Crystal	Space group	System	Theory	Remark	Calculated Eg [eV]	lab value
tetragonal ordered AlAs0.5P0.5	P-4m2	-1.5% uniaxial strain along [110], other dimensions held	DFT (r2SCAN)	-	1.51	-
GaAl2N3	P3m1	-	DFT-PBE	-	2.83	GaAl2N3 (alloy, P63mc): band gap 4.87 eV (film, optical transmittance and reflectance)
hcp Cu	P63/mmc	-	WC+SOC	-	0.00	Cu (Fm-3m): band gap 0 eV (a metal, no gap)
olivine-type BeAl2O4	-	-	DFT-PBEsol	-	6.01	band gap 9.0 eV (chrysoberyl, single crystal)
rhombohedral ordered Cd0.5Zn0.5Se	R3m	-	DFT-PBEsol	-	0.60	Cd0.5Zn0.5Se (alloy, F-43m): band gap 2.1 eV (experimental value quoted from Adachi's 2009 compilation)
monoclinic Sc2InGaS6	Cm	+2% biaxial strain in the (001) plane	GW (G₀W₀@PBE)	-	2.54	-
beta-Li3N	P63/mmc	+2.25% biaxial strain in the (10-10) plane	GW (G₀W₀@PBE)	-	2.16	unstrained Li3N (hexagonal alpha-Li3N, P6/mmm): band gap 2.18 eV (single crystal, optical measurement)
hexagonal Mn6InSb	P-6m2	spins ferromagnetic	DFT (LDA)	-	0.00	-
BaCaZr2O6	P4/mmm	on the lattice of SrCaZr2O6	DFT-PBE	-	3.25	-
trigonal CrTiNbN3	P3m1	-3% biaxial strain in the (0001) plane	DFT-PBE	-	0.00	-
gamma-SnF2	P41212	-	HSE06@PBE	-	4.06	-
orthorhombic ordered Zr0.5Ti0.5N	Cmmm	+1% biaxial strain in the (010) plane, other dimensions held	DFT (LDA)	-	0.00	-
trigonal WMoS3Se	P3m1	-	rev-vdW-DF2	-	0.83	-
trigonal ScYAl2O6	P-3m1	at 10 GPa	GLLB-SC	-	7.45	-
HgPbSeTe	R3m	-	PBE0	doubtful: the step to a band edge, which was taken from another method's bands, may not hold here	1.31	-
monoclinic GeSi2N4	Pm	-2.4% biaxial strain in the (001) plane	GFN1-xTB (tight binding)	-	3.70	-
YSc2N3	P-3m1	+1.6% uniaxial strain along [1-100]	hybrid DFT (HSE06)	doubtful: the step to a band edge, which was taken from another method's bands, may not hold here	0.89	-
rhombohedral BiSb3Pb4O14	R-3m	on the lattice of BiSb3Sn4O14	mBJ	-	1.89	-
hexagonal BN	P-6m2	+3% uniaxial strain along [11-20]	HSE06@PBE	-	5.56	unstrained BN (P-6m2): optical gap 6.04 eV (deep-UV cryogenic micro-photoluminescence of the exciton)
trigonal ordered Mg0.25Zn0.75O	P3m1	-1% biaxial strain in the (0001) plane	GW (G₀W₀@PBEsol)	-	2.54	Mg0.25Zn0.75O (alloy, wurtzite, P63mc): band gap 3.8 eV (film, 300 K, optical absorption)
NaGdSSe	R3m	-	DFT-PBE	-	1.51	-
InCl	-	sheet, on the lattice of InBr	HSE06@PBE	-	3.65	-
cubic CoMgCr4O8	F-43m	-	HSE03	not the ground state	3.77	-
hexagonal ordered W0.5Mo0.5Ni3	P-6m2	-	DFT-PBEsol	-	0.00	-